Simulation summary

We ran DFT-r2SCAN on ordered K<sub>0.5</sub>Li<sub>0.5</sub>F (space group C2/c) and found that its mean atomic volume is 14.1 Å^3/atom. In experiments on In2S3 (R-3c), the volume is 21.83 Å³/atom (diffraction). When In2S3 (space group R-3c) is calculated with DFT-r2SCAN, the mean atomic volume is 22.3 Å^3/atom. When NiRh<sub>4</sub>Si<sub>2</sub> (space group R-3m) is calculated with DFT-r2SCAN, the mean atomic volume is 13.3 Å^3/atom. We ran DFT-r2SCAN on La3Au3Bi4 (space group I-43d) and found that its mean atomic volume is 28.1 Å^3/atom. When Ti<sub>3</sub>S<sub>4</sub> (space group C2/m) is calculated with DFT-r2SCAN, the mean atomic volume is 17.2 Å^3/atom. We ran DFT-r2SCAN on CaCu<sub>2</sub>S<sub>2</sub> (space group P-3m1) and found that its mean atomic volume is 17.1 Å^3/atom. We ran DFT-r2SCAN on VMnB<sub>3</sub> (space group Cmcm) and found that its mean atomic volume is 8.0 Å^3/atom. When arsenopyrite-type RuSbTe (space group P2<sub>1</sub>/c) is calculated with r²SCAN+rVV10, the mean atomic volume is 22.1 Å^3/atom. When ScTiP (space group P4/nmm) is calculated with DFT-r2SCAN, the mean atomic volume is 16.6 Å^3/atom. We ran r²SCAN+rVV10 on AlSiO3(OH) (space group P21/c) and found that its mean atomic volume is 7.6 Å^3/atom. When MnMoO4 (C2/m) is measured, the volume is 14.23 Å³/atom (diffraction). When alpha-manganese(II) molybdate is calculated with DFT-HSE06, the mean atomic volume is 14.4 Å^3/atom. When Sr<sub>5</sub>Bi<sub>2</sub>Te<sub>2</sub>Se<sub>6</sub> (space group P-3m1) is calculated with r²SCAN+rVV10, the mean atomic volume is 31.4 Å^3/atom. We ran r²SCAN+rVV10 on KCuZnTe2 (space group I-4m2) and found that its mean atomic volume is 26.5 Å^3/atom. Experiment gives CaMgSi2O6 (C2/c) a volume of 10.98 Å³/atom (diffraction). We ran DFT-r2SCAN on diopside (calcium magnesium disilicate) (space group C2/c) and found that its mean atomic volume is 10.9 Å^3/atom. Measurements on MgMoO4 (C2/m) find a volume of 13.23 Å³/atom (293 K, diffraction). When beta-magnesium molybdate is calculated with r²SCAN+U, the mean atomic volume is 13.4 Å^3/atom. When LaMn<sub>4</sub>Si<sub>2</sub> (space group P4<sub>2</sub>/mnm) (nonmagnetic calculation) is calculated with DFT-r2SCAN, the mean atomic volume is 14.4 Å^3/atom. Experiment gives S (Fddd) a volume of 25.52 Å³/atom (diffraction). We ran r²SCAN+rVV10 on S (elemental sulfur) (space group P3<sub>2</sub>21) and found that its mean atomic volume is 23.8 Å^3/atom. We ran DFT-r2SCAN on Mn<sub>2</sub>ZnC (space group P6<sub>3</sub>/mmc) and found that its mean atomic volume is 11.4 Å^3/atom. When CaPtIn<sub>2</sub> (space group Cmcm) is calculated with DFT-r2SCAN, the mean atomic volume is 22.6 Å^3/atom. Experimentally, Er2S3 (P21/m) has a volume of 22.95 Å³/atom (diffraction). When Er<sub>2</sub>S<sub>3</sub> (dierbium trisulfide) (space group Pnma) is calculated with DFT-HSE06, the mean atomic volume is 20.8 Å^3/atom. When Co<sub>3</sub>MnO<sub>8</sub> (space group P6<sub>3</sub>mc) is calculated with r²SCAN+U, the mean atomic volume is 9.5 Å^3/atom. In experiments on TlInS2 (R-3m), the volume is 23.39 Å³/atom (diffraction). We ran DFT-r2SCAN on TlInS<sub>2</sub> (thallium indium sulfide) (space group R-3m) and found that its mean atomic volume is 24.2 Å^3/atom. When ErCoSi (space group Pnma) is calculated with DFT-r2SCAN, the mean atomic volume is 16.2 Å^3/atom. When TaNiTe<sub>5</sub> (space group Cmcm) is calculated with r²SCAN+rVV10, the mean atomic volume is 26.7 Å^3/atom. In experiments on Mg3Nb6O11 (P-3m1), the volume is 11.80 Å³/atom (diffraction). We ran DFT-HSE06 on Mg<sub>3</sub>Nb<sub>6</sub>O<sub>11</sub> (space group P-3m1) and found that its mean atomic volume is 11.7 Å^3/atom. When orthorhombic perovskite caesium calcium iodide is calculated with DFT-r2SCAN, the mean atomic volume is 45.0 Å^3/atom. When GdCoGa<sub>2</sub> (space group Cmcm) is calculated with DFT-r2SCAN, the mean atomic volume is 17.4 Å^3/atom. As measured, C5H10N2F2 (C2/c) has a volume of 8.59 Å³/atom (100 K, diffraction). When C<sub>5</sub>H<sub>10</sub>N<sub>2</sub>F<sub>2</sub> (space group C2/c) is calculated with r²SCAN+rVV10, the mean atomic volume is 8.0 Å^3/atom. When ScMg<sub>2</sub>Sn (space group P4/mmm) is calculated with DFT-r2SCAN, the mean atomic volume is 21.6 Å^3/atom. When Fe4Ta2O9 (space group Cc) is calculated with r²SCAN+U, the mean atomic volume is 11.3 Å^3/atom. We ran DFT-HSE06 on TaVO4 (space group Cmmm) and found that its mean atomic volume is 11.1 Å^3/atom. When GdY<sub>3</sub>V<sub>4</sub>O<sub>16</sub> (space group C222) is calculated with DFT-r2SCAN, the mean atomic volume is 13.4 Å^3/atom.